Computed values

crystal; symmetry; method; remark; theoretical bandgap [eV]; experiment
trigonal rubidium thallium nickel bromide (RbTlNiBr6); P312; HSE06; -; 2.58; -
orthorhombic Y4BBr6; Pbam; HSE06; -; 0.00; -
tetragonal cerium protactinium oxide (Ce4PaO10); I4/m; HSE06; -; 0.25; -
rhombohedral cesium iridium sulfide (CsIrS2); R-3m; HSE06; -; 2.25; -
Sc3Ni2Ga9; Immm; r2SCAN; -; 0.00; -
orthorhombic potassium iron chloride (KFeCl4); Pnna; HSE06; -; 3.76; -
monoclinic rubidium samarium terbium sulfide (Rb3SmTb2S6); C2/m; HSE06; 4f levels left out; 3.16; -
orthorhombic rubidium lead niobium oxide (Rb2PbNb2O7); Imm2; HSE06; -; 3.85; -
triclinic Ti(IO3)4; P-1; HSE06; -; 3.79; -
CrRu3; Imm2; HSE06; -; 0.00; -
monoclinic cadmium iron fluoride (CdFeF5); C2/c; HSE06; -; 4.57; -
monoclinic YbSbI6; C2; HSE06; -; 0.89; -
orthorhombic Sc2RhPtIn4 intermetallic; Amm2; r2SCAN; -; 0.00; -
tetragonal rubidium nickel chloride (Rb2NiCl5); I4mm; HSE06; -; 1.46; -
rhombohedral barium silver bismuth oxide (Ba3AgBiO6); R-3c; HSE06; -; 2.72; -
monoclinic RbY(SO4)2; P2/c; HSE06; -; 7.86; -
Ho2SiO5; P21/c; HSE06; 4f levels left out; 6.51; -
orthorhombic Cr2MnAl intermetallic; Immm; r2SCAN; -; 0.00; -
ZnInRhO4; Imma; HSE06; -; 2.63; -
monoclinic C15H17O4P; P21; HSE06; -; 3.72; -
Ba2LuIrO6; Fm-3m; HSE06; -; 0.79; -
monoclinic niobium platinum selenide (NbPtSe4); Cm; r2SCAN+rVV10; -; 0.00; -
orthorhombic Rb3Al2(PO4)3; Cmc21; HSE06; -; 6.28; -
orthorhombic barium gallium ruthenium oxide (Ba5GaRu2O11); Pnma; HSE06; -; 1.97; -
tetragonal AgMnOS; P4/nmm; HSE06; -; 0.00; -
triclinic C22H18N4O6; P-1; HSE06; -; 2.87; -
tetragonal Rh5Ir2Zn intermetallic; I4/mmm; r2SCAN; -; 0.00; -
monoclinic Ca3SbP; C2/m; HSE06; -; 1.31; -
monoclinic sodium thallium gallium bromide (NaTl2GaBr4); P2/m; HSE06; -; 2.20; -
monoclinic zirconium sulfide (ZrS3); P21/m; HSE06; -; 1.98; band gap = 1.91 eV
cubic Ba2CoTeO6; Fm-3m; HSE06; -; 2.91; -
orthorhombic Cu2Au7Al2 intermetallic; Immm; r2SCAN; -; 0.00; -